- Au<sub>2</sub>N<sub>2</sub>C<sub>2</sub>SO (Pm, no. 6), +1% biaxial strain parallel to (001): HSE06+D3 calculated band gap 2.99 eV
- Sr<sub>2</sub>CaAl (P4/mmm, no. 123): r²SCAN+SOC calculated band gap 0.00 eV
- BaAu2BAs (I4mm), on the lattice of BaIr2BAs: r²SCAN-L density of states within about 0.2 eV of the Fermi level 0.488 states/eV per atom
- CaMnBr<sub>5</sub>Cl (P1, no. 1): rVV10 mean electron effective mass 0.95 m_e
- BePbS<sub>2</sub> (C2/m, no. 12): GW (G0W0 from r²SCAN) calculated band gap 0.73 eV
- LuZrTi<sub>2</sub>P<sub>2</sub> (I4mm, no. 107), -0.75% biaxial strain parallel to (001): PBEsol density of states within about 0.2 eV of the Fermi level 0.696 states/eV per atom, energy relative to the unstrained cell 1.712 meV/atom, mean in-plane stress, positive in tension -2.287 GPa
- Ga4SiGe3O14 (R-3m), on the lattice of In4SiGe3O14: DD-r²SCANH+SOC calculated band gap 2.54 eV
- ScMo<sub>2</sub>Si<sub>2</sub> (P4/mbm, no. 127): PBEsol density of states within about 0.2 eV of the Fermi level 0.741 states/eV per atom, shear modulus (Hill average) 102.6 GPa, Young's modulus (Hill average) 259.8 GPa, elastic constant C11 313.6 GPa, elastic constant C12 100.9 GPa, elastic constant C13 125.7 GPa
- Cu<sub>2</sub>O (Pn-3m, no. 224): PBEsol+D3(BJ) calculated band gap 0.52 eV; vs observed: band gap 2.1 eV (cuprite)
- chalcopyrite CuAlSe<sub>2</sub> (I-42d, no. 122), +2.25% strain applied along the [110] axis: PBEsol volume 21.4 Å³/atom; vs observed: unstrained CuAlSe2 (I-42d): volume 21.54 Å³/atom (diffraction)
- Hg<sub>7</sub>S<sub>2</sub>Se<sub>3</sub>Te<sub>2</sub> (R3m, no. 160): Stillinger-Weber (force field) shear modulus (Hill average) 17.04 GPa, Young's modulus (Hill average) 45.98 GPa, elastic constant C11 72.91 GPa, elastic constant C12 38.99 GPa, elastic constant C13 37.89 GPa, elastic constant C33 82.35 GPa
- MoAu<sub>3</sub> (R-3m, no. 166): PBEsol elastic constant C13 147.8 GPa, elastic constant C33 281.8 GPa, elastic constant C44 40.03 GPa, Poisson's ratio (Hill average) 0.429, longitudinal speed of sound in a polycrystal 3.714 km/s, transverse speed of sound in a polycrystal 1.311 km/s
- Hf<sub>2</sub>VTiN<sub>4</sub> (Pmm2, no. 25), same cell size and shape as Hf<sub>2</sub>ZrTiN<sub>4</sub>: HSE06 net magnetic moment 0.22 μB/atom
- PtIn (R-3m, no. 166): r²SCAN (remark: doubtful: the k-mesh, or the interpolation on it, may be too coarse) lattice constant a 4.636 Å, lattice constant c 5.705 Å
- CoRuPd<sub>2</sub>Si<sub>2</sub> (P-4m2, no. 115): r²SCAN (remark: doubtful: the cell and its end members may not have kept one structure) energy of mixing from CoPdSi and RuPdSi in the P4/nmm structure -40.59 meV/atom
- Li2RhIn (F-43m): PBEsol calculated band gap 0.00 eV